## Mg4S2SeTe (P3m1)
GGA-PBE results
static dielectric constant κ: 7.5

## orthorhombic TiGeSi (F222), uniaxial [001] strain of -3%
GGA-PBEsol results
D(E) averaged from about 0.2 eV below to about 0.2 eV above E_F: 0.336 states/eV per atom

## NaSH (P4/nmm)
PBE+D3(BJ) results
calculated band gap: 3.15 eV

## cubic Co (Fm-3m)
GGA-PBEsol results
remark: doubtful
C11: 347.7 GPa
C12: 205.6 GPa
experiment: C11 = 225 GPa (298 K), C12 = 160 GPa (298 K)

## tetragonal TiNiSi4 (P4/mmm), keeping the CoNiSi4 lattice
GGA-PBEsol results
ρλ along the c-axis: 8.810 10⁻¹⁶ Ω m²

## cubic LaPdCdCu (F-43m)
LDA (VWN) results
D(E) averaged from about 0.2 eV below to about 0.2 eV above E_F: 0.520 states/eV per atom
mean Fermi speed: 5.642 10⁵ m/s

## monoclinic HfSnTe2Se2 (C2), uniaxial [100] strain of -1.5%
r²SCAN results
average electron effective mass: 0.54 m0

## orthorhombic Zr4SiC (Imma)
GGA-PBEsol results
volume per atom: 19.5 A^3/atom

## trigonal Zr3V3C4 (P3m1)
optB88-vdW results
net spin moment: 0.19 μB per atom

## tetragonal In2AsN (P-4m2), biaxially strained by -2% in the (001) plane
PBE+D3(BJ) results
mean Fermi speed: 3.087 10⁵ m/s

## h-BN (P63/mmc), +1.2% uniaxial strain along [11-20]
rev-vdW-DF2 results
volume per atom: 9.1 A^3/atom
experiment: unstrained BN (P63/mmc): volume = 9.04 Å³/atom (diffraction)

## KLi2PS4 (I-42m)
GGA-PBE results
calculated minimum direct band gap: 2.474 eV

## monoclinic TaNbAs2O10 (Pm)
r²SCAN results
directionally averaged hole effective mass (harmonic mean): 1.791 m0

## Zr4Se7S, sheet
GGA-PBE results
ionization potential: 6.37 eV

## Fe3Si (Fm-3m), on the lattice of Fe3Al
SevenNet-0 (machine-learned potential) results
remark: without LO-TO splitting
ω_max(Γ): 298 cm-1

## monoclinic PtWSe2Te2 (Pm)
r2SCAN+rVV10 results
average nearest-neighbor distance at the 6-coordinate W site: 2.659 angstrom